crystal & space group & system & method & remark & result & experimental value \\
\hline
ordered InGa$_{0.5}$Al$_{0.5}$S$_{3}$ & P$\bar{6}$m2 & - & SevenNet-0 (machine-learned potential) & - & lowest zone-center optical phonon frequency (negative if imaginary) -66.12 cm-1 & - \\
ordered In$_{0.5}$Ga$_{0.5}$As & P3m1 & -1% biaxial strain in the (0001) plane & r2SCANh & - & computed direct band gap 0.322 eV & unstrained In0.5Ga0.5As (alloy, F-43m): band gap = 0.81 eV \\
ordered Cd$_{0.5}$Zn$_{0.5}$HfO$_{3}$ & R3 & - & PBEsol & - & V/N 12.1 Å³/atom & - \\
low quartz (SiO$_{2}$) & - & - & PBEsol & - & ΔE (vs. P43212 phase) 1.48 meV atom⁻¹ & - \\
jacutingaite (Pt$_{2}$HgSe$_{3}$) & - & - & PET-OMat-S (machine-learned potential) & - & V/N 22.2 Å³/atom & Pt2HgSe3 (C2/m): volume = 23.82 Å³/atom (diffraction) \\
ordered W$_{0.5}$Mo$_{0.5}$S$_{0.75}$Te$_{1.25}$ & Pm & +0.75% uniaxial strain along [100] & optB88-vdW & - & hole conductivity effective mass (directional harmonic mean) 1.753 mₑ; strain energy 0.544 meV atom⁻¹; axial stress under uniaxial loading (tensile positive) 0.963 GPa & - \\
ordered Mg$_{0.25}$Cd$_{0.25}$Zn$_{0.5}$O & P3m1 & - & PBE & - & computed bandgap 0.46 eV & - \\
TiSiC$_{2}$ & P3m1 & - & r2SCAN & without LO-TO splitting & highest optical phonon frequency at Γ 748 cm-1 & - \\
Mg$_{2}$Cr$_{2}$Ta$_{2}$O$_{9}$ & C2/c & - & PBE+U & - & cell parameter a 9.138 Å; lattice parameter b 5.275 Å; length of lattice vector c 14.58 Å; lattice parameter β (conventional cell) 93.90 degrees & - \\
WRuN & P4/nmm & -2.4% uniaxial strain along [100] & PBEsol & - & average DOS within approximately ±0.2 eV of the Fermi level 0.698 states/eV per atom; strain energy 11.23 meV atom⁻¹; axial stress under uniaxial loading (tensile positive) -13.33 GPa & - \\
LaY$_{2}$GaO$_{6}$ & P3m1 & - & HSEsol & - & computed bandgap 3.31 eV & - \\
Co$_{2}$Au$_{3}$In$_{3}$ & P3m1 & -3% uniaxial strain along [0001] & rVV10 & - & magnetization M 0.37 μ_B/atom & - \\
ordered InP$_{0.5}$Sb$_{0.5}$ & R$\bar{3}$m & on the lattice of In2AsSb & PBE & - & mean nearest-neighbour distance 2.905 Å; average P-site bond length (6 nearest neighbors) 2.823 Å & - \\
SnTiO$_{4}$ & P$\bar{3}$m1 & on the lattice of GeTiO4 & PBE & - & computed direct band gap 3.707 eV & - \\
Ga$_{2}$SeTe$_{2}$ & - & nanosheet & r2SCAN & - & electron work function 5.32 eV & - \\
TiMoSeTe$_{3}$ & - & nanosheet & WC & - & computed bandgap 0.00 eV & - \\
HfVNb$_{2}$N$_{4}$ & P2/m & - & PBE & - & V/N 10.5 Å³/atom & - \\
Pb$_{6}$SSe$_{3}$Te$_{2}$ & Pm & - & LAK & doubtful & hole conductivity effective mass (directional harmonic mean) 0.134 mₑ & - \\
YGa$_{2}$N$_{3}$ & Cm & at 7.5 GPa & WC & - & computed bandgap 1.34 eV & - \\
TiVO$_{4}$ & I4$_{1}$md & - & PBE & - & average DOS within approximately ±0.4 eV of the Fermi level 0.311 states/eV per atom; spin polarisation of the electronic states near the Fermi level 87.39 %; maximum site-projected spin moment 0.753 Bohr magnetons; energy relative to the Pmn21 ordering -2.399 meV atom⁻¹ & - \\
CoZnV₄O₈ & I4̄, No. 82 & - & PBE+U & - & magnetization M 0.36 μ_B/atom & - \\
In2Al5As5Sb2 & R3m & -2% biaxial strain in the (0001) plane & PET-OMat-S (machine-learned potential) & - & V/N 26.2 Å³/atom & - \\
α-HgS & - & -1% biaxial strain in the (0001) plane & PBE+D3(BJ) & without LO-TO splitting & highest optical phonon frequency at Γ 320 cm-1 & unstrained HgS (P3121): highest zone-centre phonon = 342 cm⁻¹ (Raman and infrared spectroscopy) \\
Bi$_{3}$AlO$_{6}$ & R3 & - & MACE-MPA-0 (machine-learned potential) & without LO-TO splitting & highest optical phonon frequency at Γ 586 cm-1 & - \\
SnPbSi$_{6}$ & R3m & - & PBEsol & - & ρ$_{calc}$ 4.351 g cm⁻³; mean nearest-neighbour distance 2.443 Å; cell parameter a 8.143 Å; length of lattice vector c 9.858 Å; average Pb-site bond length (4 nearest neighbors) 2.633 Å & - \\
CaNb$_{2}$O$_{6}$ & R3 & - & PBEsol & - & formation energy -2.87 eV/atom & CaNb2O6 (Pbcn): formation enthalpy = -2664 kJ/mol (powder, 298.15 K) \\
C14 Laves phase NbFe2 & P63/mmc & +0.75% shear strain between [0001] and [1-100] & PBEsol & - & magnetization M 0.73 μ_B/atom & - \\
CoRu$_{2}$ & Fm$\bar{3}$m & - & PBEsol & - & average DOS within approximately ±0.2 eV of the Fermi level 1.464 states/eV per atom; mean Fermi speed 3.163 10⁵ m/s; spin polarisation of the electronic states near the Fermi level -13.20 %; maximum site-projected spin moment 1.008 Bohr magnetons & - \\
Li$_{7}$VAs$_{4}$ & C2/c & +2.4% shear strain between [100] and [010] & PBEsol & - & mean nearest-neighbour distance 2.482 Å; minimum distance from Li to its nearest neighbors 2.522 Å; first-shell Li bond distance (max.) 3.092 Å & - \\
CsMgI$_{3}$ & P6$_{3}$/mmc & - & r2SCAN+rVV10 & - & hole conductivity effective mass (directional harmonic mean) 0.984 mₑ & - \\
HfTaNbN$_{3}$ & P2$_{1}$/m & -1.6% uniaxial strain along [100] & PBEsol & - & average DOS within approximately ±0.4 eV of the Fermi level 0.306 states/eV per atom; strain energy 2.868 meV atom⁻¹; axial stress under uniaxial loading (tensile positive) -5.195 GPa & - \\
ordered Ge$_{0.5}$Si$_{2}$Sn$_{0.5}$C$_{2}$ & P3m1 & -1.6% biaxial strain in the (11-20) plane & PBE & - & cell parameter a 3.278 Å; length of lattice vector c 13.96 Å; ρ$_{calc}$ 4.431 g cm⁻³; mean nearest-neighbour distance 1.948 Å; minimum distance from Ge to its nearest neighbors 2.277 Å; first-shell Ge bond distance (max.) 2.380 Å & - \\